Simulation summary

- SnGeO2S2 (Cmmm): DFT (PBE) (remark: doubtful) electronic density of states near the Fermi level (within about 0.2 eV) 0.129 states/eV per atom
- LiNbO3-type magnesium metasilicate: DFT (PBEsol) hole effective mass (harmonic mean over directions) 1.807 m0
- β-gallium selenide: PBE+D3(BJ) (remark: without LO-TO splitting) ω$_{max}$(Γ) 303 1/cm [experiment: highest zone-centre phonon = 306.4 cm⁻¹ (hexagonal layered (beta), single crystal, Raman scattering)]
- BaBrI, 2D form: PBE+D3(BJ) computed bandgap 4.45 eV
- TiPdGe (P4/nmm): PET-OMat-S (machine-learned potential) atomic volume 16.1 Å^3/atom [experiment: TiPdGe (P-62m): volume = 15.52 Å³/atom (293 K, diffraction)]
- C40 niobium disilicide, uniaxial strain ε = +3% along [1-100]: DFT (PBEsol) average transverse strain -0.447 %
- MnVP$_2$ (Pmn2$_1$), uniaxial strain ε = -1% along [100]: PET-MAD-S 1.6 (machine-learned potential) strain-induced change in total energy 1.071 meV per atom, uniaxial stress (tension positive) -2.802 GPa
- FeCu$_3$Cd$_{10}$ (P6$_3$/mmc): DFT (PBE) largest atomic spin magnetic moment 2.360 μ_B
- Mn$_3$Sn (P6$_3$/mmc), (0001) biaxial strain, ε$_∥$ = +1.6%, ε$_⊥$ = 0: DFT (PBEsol) mean NN distance 2.515 angstrom, shortest center-to-vertex distance in the Sn coordination polyhedron 2.731 angstrom, longest Sn–X distance (X = first-shell neighbor) 2.744 angstrom
- 1T-platinum diselenide (P-3m1): LDA+SOC electronic density of states near the Fermi level (within about 0.2 eV) 0.253 states/eV per atom
- orthorhombic tridymite (silica) (C222$_1$), uniaxial strain ε = -1% along [001]: Tersoff (force field) strain-induced change in total energy 0.241 meV per atom, uniaxial stress (tension positive) -0.461 GPa
- elpasolite dipotassium sodium hexafluoroaluminate, ε$_{biax}$ = -0.75% in the (111) plane: PBE+D3 strain-induced change in total energy 0.436 meV per atom, mean biaxial stress (tension positive) -0.686 GPa